First-principles data

formula, space group, case, theory, result, expt.
ordered Ga₀.₅Al₀.₅As₀.₂₅Sb₀.₇₅, No. 156, biaxially strained by -2% in the (112̄0) plane, r²SCAN, lowest q = 0 optical phonon frequency ν_opt (minus sign if imaginary) 39.52 cm-1, -
CuZnSb, Cmcm, on the lattice of CuZnBi, rVV10, lowest q = 0 optical phonon frequency ν_opt (minus sign if imaginary) 48.93 cm-1, -
wurtzite ZnSe, -, biaxially strained by -1% in the (112̄0) plane, PBEsol, "lowest q = 0 optical phonon frequency ν_opt (minus sign if imaginary) 52.23 cm-1; direction-averaged lattice contribution to the thermal conductivity at 300 K 16.62 W m⁻¹ K⁻¹; phonon thermal conductivity κ_ph in the plane normal to c at 300 K 16.41 W m⁻¹ K⁻¹; c-axis component of the lattice thermal conductivity tensor at 300 K 17.04 W m⁻¹ K⁻¹; mean phonon thermal conductivity κ_ph at 300 K, excluding phonon-isotope scattering 17.38 W m⁻¹ K⁻¹", "unstrained ZnSe (F-43m): thermal conductivity 17.31 W/(m K) (295 K, photopyroelectric diffusivity and effusivity), thermal conductivity 18 W/(m K) (polycrystal, CVD), thermal conductivity 18 W/(m K) (300 K, CVD material)"
SnCdS2, P3m1, -, PBEsol, lowest q = 0 optical phonon frequency ν_opt (minus sign if imaginary) 48.05 cm-1, -
ordered Mg₀.₂Hg₀.₆Zn₀.₂Te, No. 160, "ε_[112̄0] = +2.4%, uniaxial", r²SCAN, lowest q = 0 optical phonon frequency ν_opt (minus sign if imaginary) 16.43 cm-1, -
NbZr₄TiN₆, No. 99, -, PBEsol, lowest q = 0 optical phonon frequency ν_opt (minus sign if imaginary) 93.96 cm-1, -
Au₂SiSb, No. 166, -, PET-OMAD-S (machine-learned potential), lowest q = 0 optical phonon frequency ν_opt (minus sign if imaginary) 74.88 cm-1, -
LaNiO4, P-1, -, PBEsol, lowest q = 0 optical phonon frequency ν_opt (minus sign if imaginary) 99.64 cm-1, -
ordered W₀.₅Mo₀.₅Si₀.₅Ge₁.₅, No. 8, "ε_[100] = -1%, uniaxial", PBEsol, lowest q = 0 optical phonon frequency ν_opt (minus sign if imaginary) 128.1 cm-1, -
Li2GeTe3, Imm2, -, PET-OMat-S (machine-learned potential), lowest q = 0 optical phonon frequency ν_opt (minus sign if imaginary) 32.57 cm-1, -
MnPd₂Pb, No. 225, -, PBEsol, lowest q = 0 optical phonon frequency ν_opt (minus sign if imaginary) 97.48 cm-1, -
chalcopyrite AgGaSe2, I-42d, -, r²SCAN, lowest q = 0 optical phonon frequency ν_opt (minus sign if imaginary) 24.83 cm-1, -
ordered Mg₀.₅Cd₀.₅Se₀.₅S₀.₅, No. 1, -, r²SCAN, lowest q = 0 optical phonon frequency ν_opt (minus sign if imaginary) 40.48 cm-1, -
ZnNi₂Sb, No. 225, fixed MgNi₂Sb cell, SevenNet-0 (machine-learned potential), lowest q = 0 optical phonon frequency ν_opt (minus sign if imaginary) 68.82 cm-1, -
Y₂HfO₃, No. 139, -, MACE-MPA-0 (machine-learned potential), lowest q = 0 optical phonon frequency ν_opt (minus sign if imaginary) 19.87 cm-1, -
Ga₂AlNP₂, No. 156, biaxially strained by +1% in the (0001) plane, r²SCAN, lowest q = 0 optical phonon frequency ν_opt (minus sign if imaginary) 76.52 cm-1, -